At the DFT-r2SCAN level, Li2SnSe3 (Imm2, orthorhombic) (remark: doubtful) shows a mean electron mass of 0.28 m_e.

When CdTe (F-43m) is measured, the highest zone-centre phonon is 141 cm⁻¹ (Raman scattering). At the DFT-PBEsol level, cinnabar CdTe (P3121) (remark: without LO-TO splitting) shows a top optical phonon of 169 cm-1.

At the GFN1-xTB (tight binding) level, InGa4As2P3 (R3m, rhombohedral) shows a bulk modulus of 66 GPa.

According to r2SCAN+rVV10+SOC, CuNbO3 (C2/m, monoclinic) (+2% isotropic strain within the (001) plane) has an energy relative to the unstrained cell of 3.540 meV/atom and a mean in-plane stress, positive in tension of 2.033 GPa.

According to r2SCAN+SOC, SnSi3Ge4 (P3m1, trigonal) has a calculated band gap of 0.00 eV.

At the EV93 level, MgAl2Se4 (I-42m, tetragonal) shows a mean electron mass of 0.25 m_e.

At the optB88-vdW level, HfTiAl2 (P4/mmm, tetragonal) shows an energy of formation of -0.42 eV/atom.

At the DFT (LDA) level, CsPbBiI6 (P312, trigonal) (remark: doubtful: it relaxed to a cell whose proportions differ from the given one's by over 8%) shows a calculated band gap of 2.11 eV.

According to DFT-r2SCAN, Cr3Si (Fm-3m, cubic) (+1.6% uniaxial deformation along [001], cell otherwise fixed) (remark: doubtful) has a density of states within about 0.2 eV of the Fermi level of 0.673 states/eV per atom, a mean Fermi velocity of 2.490 10⁵ m/s, a spin polarisation near the Fermi level of -99.98 %, a largest spin moment on one atom of 2.225 μB, an energy relative to the unstrained cell of 2.113 meV/atom and a uniaxial stress, positive in tension of 2.990 GPa.

According to DFT-r2SCAN, Ga3AlAs3N (Pmm2) (remark: without LO-TO splitting) has a top optical phonon of 514 cm-1.

At the OFR2 level, TiRhNiCu (Pmmm, orthorhombic) (at the lattice parameters of HfRhNiCu) shows a density of states within about 0.2 eV of the Fermi level of 0.386 states/eV per atom, a mean Fermi velocity of 2.351 10⁵ m/s and a largest spin moment on one atom of 0.000 μB.

At the DFT-PBEsol level, IrRh2Ga3 (P4/mmm) shows a volume of 13.5 Å³/atom.

At the HLE17 level, Ca2HfZrGe2O10 (P-1, triclinic) shows a mean electron mass of 0.66 m_e.

According to DFT-r2SCAN, SrCaAuAs (F-43m, cubic) has a hole mass (harmonic mean over directions) of 0.147 m_e.

At the TM level, Cs3La3TeS5 (Cm, monoclinic) shows a volume of 33.7 Å³/atom.

According to HSEsol, LaTiAs (P4/nmm) has a density of states within about 0.2 eV of the Fermi level of 0.584 states/eV per atom.

According to HSEsol, LaNiCu2 (R3m, rhombohedral) has a density of states within about 0.2 eV of the Fermi level of 0.380 states/eV per atom and a mean Fermi velocity of 5.008 10⁵ m/s.

At the PET-MAD-S 1.6 (machine-learned potential) level, TaNbC2 (P-6, hexagonal) shows an energy of formation of -0.28 eV/atom.

At the PET-MAD-S 1.6+D3(BJ) (machine-learned potential) level, WSCl4 (P-1, triclinic) (2 GPa) shows a lowest optical phonon at the zone centre (negative if imaginary) of 61.09 cm⁻¹.

According to DFT-HSE06, GaAl2As3 (C222_1, orthorhombic) (at the lattice parameters of GaAl2P3) has a calculated band gap of 1.88 eV.

Experiment gives CdO (phase not stated) an optical gap of 2.1 eV (table mostly from optical gaps). At the vdW-DF-cx level, CdO (P3m1, trigonal) shows a calculated band gap of 0.00 eV.

At the DFT-PBEsol level, SrAgCuZn (R3m, rhombohedral) (remark: doubtful) shows a Drude plasma energy (along c) of 3.786 eV and a resistivity times mean free path, ρλ (along c) of 23.00 10⁻¹⁶ Ω m².

According to optB88-vdW, Ta2MoSe4Te2 (P3m1, trigonal) (-2.4% [11-20] uniaxial strain) has a density of states within about 0.2 eV of the Fermi level of 0.707 states/eV per atom.

According to DFT-PBEsol, Ba2GaVO6 (Fm-3m) has a bulk modulus of 169 GPa.

At the MS1 level, VAg3 (Pm-3m, cubic) (at the lattice parameters of VPd3) shows a net moment of 0.86 μB/atom.

According to DFT-HSE06, Cd4BeSeTe4 (R3m, rhombohedral) has a calculated band gap of 1.39 eV.

At the DFT-r2SCAN level, Cs3Rb5Se4 (Pm, monoclinic) (at the lattice parameters of Cs3Rb5Te4) shows a lowest optical phonon at the zone centre (negative if imaginary) of 18.89 cm⁻¹.

According to DFT-HSE06, Ba3MgCd2O6 (C2, monoclinic) has a density of 5.633 g/cm³, a mean distance to the nearest neighbour of 2.182 Å, a lattice constant a of 10.32 Å, a lattice constant b of 6.131 Å, a lattice constant c of 7.054 Å and a β of the conventional cell of 91.42 °.

According to DFT-HSE06, SrAl2C2 (P-3m1, trigonal) (-1% isotropic strain within the (0001) plane) has a calculated band gap of 1.11 eV.

At the mBEEF level, KBC (P-6m2) (remark: doubtful) shows a hole mass (harmonic mean over directions) of 0.457 m_e.

At the DFT-HSE06 level, FeAuF6 (R-3) (+0.8% biaxial strain in the (10-10) plane) shows a net moment of 0.38 μB/atom.

According to DFT (LDA), Ga5P3As2 (Imm2) has a mean electron mass of 0.07 m_e.